Simulation summary

rhombohedral BeNaKGeCl$_{6}$ in R3, biaxial ε$_{∥}$ = -1%, (0001) plane | DFT (r2SCAN) | mean atomic volume 27.8 Å³/atom
rhombohedral Sn$_{4}$ZnPt$_{2}$ in R$\bar{3}$m | PET-OMAD-S (machine-learned potential) | formation energy per atom -0.42 eV atom⁻¹
rhombohedral silver(I) arsenate (Ag$_{3}$AsO$_{4}$) in R3c, under uniaxial strain of -0.5% in the [11$\bar{2}$0] direction | DFT (LDA) (remark: doubtful: the gap is so narrow that the bands may be crossed or inverted) | theoretical minimum direct band gap 0.149 eV [experimental value: unstrained Ag3AsO4 (P-43n): band gap 1.6 eV (powder)]
trigonal Ti$_{6}$CO$_{2}$ in P$\bar{3}$1m | PET-MAD-S 1.6 (machine-learned potential) | mean atomic volume 12.3 Å³/atom
tetragonal GaInSb$_{2}$ in P4/mmm | DFT-PBEsol (remark: without LO-TO splitting) | highest optical phonon frequency at Γ 149 cm⁻¹
orthorhombic Pd$_{2}$CoTi$_{3}$Ge$_{3}$ in Amm2, biaxial ε$_{∥}$ = +1%, (001) plane | DFT (r2SCAN) | near-Fermi-level density of states (DOS, window half-width ≈ 0.2 eV) 0.750 states/eV per atom | strain energy per atom 2.221 meV per atom | average in-plane stress (tensile positive) 2.472 GPa
SrMg2Pd in Cmcm | MACE-MPA-0 (machine-learned potential) | formation energy per atom -0.47 eV atom⁻¹
tetragonal germania (GeO$_{2}$) in I4$_{1}$/amd | DFT (r2SCAN) | mean atomic volume 10.3 Å³/atom [experimental value: GeO2 (P42/mnm): volume 9.22 Å³/atom (diffraction)]
orthorhombic AgNaSc$_{2}$Te$_{4}$ in Ima2 | PET-MAD-S 1.6 (machine-learned potential) (remark: without LO-TO splitting) | highest optical phonon frequency at Γ 253 cm⁻¹
tetragonal MnPt$_{5}$ in P4/mmm | DFT-PBEsol (remark: not the ground state) | mean atomic volume 14.7 Å³/atom
trigonal Pt$_{2}$Sn$_{2}$TiSe$_{10}$ in P3m1, +2.4% axial strain along [1$\bar{1}$00] at fixed cross-section | vdW-DF2 (remark: doubtful: the cells may differ in a second way, such as a distortion that only some of them made, so their differences needn't come from the stated change) | strain energy per atom 2.898 meV per atom | tension-positive uniaxial stress 1.918 GPa
orthorhombic GaZnLa in Ima2 | hybrid DFT (HSE06) (remark: doubtful: it includes the strain energy of another functional's geometry) | formation energy per atom -0.61 eV atom⁻¹
rhombohedral Al$_{4}$Pt$_{2}$Mo in R$\bar{3}$m, with the lattice vectors of CrPt$_{2}$Al$_{4}$ | optB88-vdW | theoretical band-gap energy 0.00 eV
tetragonal Hf$_{3}$Ba$_{4}$O$_{10}$ in I4/mmm | DFT (r2SCAN) | mean atomic volume 15.3 Å³/atom
tetragonal AuMn$_{3}$N in P$\bar{4}$m2 | DFT-PBEsol (remark: doubtful: two programs disagree under PBEsol) | extinction coefficient at 589 nm 3.238
orthorhombic copper molybdate (CuMoO$_{4}$) in Cmcm | mBJ | largest local spin magnetic moment μ$_{spin}$ 0.818 μB
tetragonal Ga$_{3}$Au$_{4}$MgCa$_{2}$ in P$\bar{4}$m2 | hybrid DFT (HSE06) | near-Fermi-level density of states (DOS, window half-width ≈ 0.2 eV) 0.369 states/eV per atom
monoclinic C$_{2}$CuN$_{2}$Se$_{2}$ in P2$_{1}$/c, with the lattice vectors of C$_{2}$HgN$_{2}$Se$_{2}$ | rVV10 | near-Fermi-level density of states (DOS, window half-width ≈ 0.4 eV) 0.435 states/eV per atom | spin polarisation near the Fermi level -8.16 % | largest local spin magnetic moment μ$_{spin}$ 0.155 μB
orthorhombic tin dioxide (SnO$_{2}$) in Pnma | DFT (r2SCAN) | mean atomic volume 11.7 Å³/atom [experimental value: SnO2 (P42/mnm): volume 11.97 Å³/atom (diffraction)]
CaFeRhP2 in F222, F222 order | DFT-PBEsol (remark: doubtful: it relaxed to a cell whose proportions differ from the given one's by over 8%) | mean atomic volume 14.6 Å³/atom
K2SrTa2O7 in I4/mmm, -1% uniaxial strain along [110] | PET-MAD-S 1.6 (machine-learned potential) | mean atomic volume 14.3 Å³/atom [experimental value: unstrained K2SrTa2O7 (I4/mmm): volume 14.42 Å³/atom (diffraction)]
rhombohedral B$_{3}$Al$_{5}$As$_{3}$P$_{5}$ in R3m | DFT (r2SCAN) | mean atomic volume 18.0 Å³/atom
monoclinic RhCrV$_{2}$Ta$_{2}$ in Cm | hybrid DFT (HSE06) | theoretical band-gap energy 0.00 eV
tetragonal antimony(III) oxide (Sb$_{2}$O$_{3}$) in P$\bar{4}$2$_{1}$c | hybrid DFT (HSE06) | m$_{e}$* 0.45 m0